Simulation summary

Crystal	Space group	Functional	Result	expt.
In2BP3O12	P6_3/m	DFT-LDA	lattice parameter a 8.132 Å; unit cell dimension c 7.702 Å	a = 8.17, c = 7.737 Å (293 K, diffraction)
β-gallium(II) sulfide	-	revPBE+D3	total (electronic + ionic) dielectric constant 9.0	static permittivity = 8.63 (average over crystal directions)